First-principles data

mBEEF run on GdH3 (P63/mmc) finished: density of states within about 0.2 eV of the Fermi level = 0.018 states/eV per atom, largest spin moment on one atom = 6.847 μB
vdW-DF2 run on Si3Ge5O16 (P1) finished: electron effective mass = 0.45 electron masses
r2SCAN run on Co₄Ir₂MoTi (Cmmm) (remark: doubtful: it includes the strain energy of another functional's geometry) finished: formation energy = -0.19 eV per atom
LDA run on GaPt₂Pu₂ (P4/mbm) (remark: not the ground state) finished: formation energy = -0.73 eV per atom
PET-OMat-S (machine-learned potential) run on ZrCaN₂ (P4/nmm) finished: bulk modulus = 112 GPa
r2SCAN run on Ti3Ni4 (R-3), at 12 GPa finished: change in volume = -5.696 %
SevenNet-0 (machine-learned potential) run on PbTi₃O (Cmcm) (remark: doubtful: it relaxed to a cell whose proportions differ from the given one's by over 8%) finished: bulk modulus = 128 GPa
HSE06 run on Ti5Al2C3 (R-3m), -1% biaxial strain in the (11-20) plane finished: density of states within about 0.2 eV of the Fermi level = 0.228 states/eV per atom
r2SCAN run on Mo2Ru3 (P3m1), at 8 GPa finished: lattice constant a = 2.722 Å, lattice constant c = 21.91 Å, density = 11.70 g/cm³, mean distance to the nearest neighbour = 2.664 Å, shortest distance from Ru to its first shell of neighbours = 2.630 Å, longest distance from Ru to its first shell of neighbours = 2.722 Å
PBEsol run on PbCuAgY (F-43m) finished: formation energy = -0.23 eV per atom
HSE06+D3(BJ) run on C₁₄H₈S₂ (P2₁/c) finished: bulk modulus = 11 GPa
MACE-MPA-0 (machine-learned potential) run on PdSrAs₂O₆ (R3m) finished: lowest optical phonon at the zone centre (negative if imaginary) = 53.02 cm⁻¹
r2SCAN run on Zr3Pd5 (P4/mmm), +2.25% uniaxial strain along [110] finished: volume = 17.8 Å³ per atom
PBEsol run on IrCeCa₂ (Cmcm) finished: spin polarisation near the Fermi level = 68.51 %, largest spin moment on one atom = 0.630 μB
EV93 run on TlCaNaGe (F-43m) (remark: doubtful: the gap is so narrow that the bands may be crossed or inverted) finished: calculated smallest direct gap = 0.146 eV
PBEsol run on AgZrLaN (Cmcm) finished: formation energy = -1.04 eV per atom
r2SCAN+D3(BJ) run on NbZrHf₂S₈ (P3m1), at p = 8 GPa finished: density of states within about 0.4 eV of the Fermi level = 0.220 states/eV per atom
PBEsol run on MgCdO2 (P4/mmm) finished: volume = 11.6 Å³ per atom
r2SCAN+rVV10 run on CoRu₃WSi₅ (P4mm) finished: formation energy = -0.40 eV per atom
LDA run on C₁₀H₄Cl₄N₂O₂ (C2/c) finished: volume = 12.0 Å³ per atom; vs experimental value: volume 13.57 Å³/atom (173 K, diffraction)
r2SCAN run on InAu₂Sb₂ (P6₃/mmc), at the lattice parameters of Au₂InBi₂ (remark: doubtful) finished: density of states within about 0.2 eV of the Fermi level = 0.389 states/eV per atom
r2SCAN run on GaRh₈ (I4/mmm) finished: density = 11.91 g/cm³, mean distance to the nearest neighbour = 2.678 Å, lattice constant a = 8.075 Å, lattice constant c = 3.820 Å, mean distance from the Rh site to its 12 nearest neighbours = 2.694 Å
rSCAN run on Co₂RhZnC (P4/mmm) finished: magnetic moment = 0.39 μB per atom
HSE06 run on Ru2CoAl4 (R-3m) finished: calculated band gap = 0.00 eV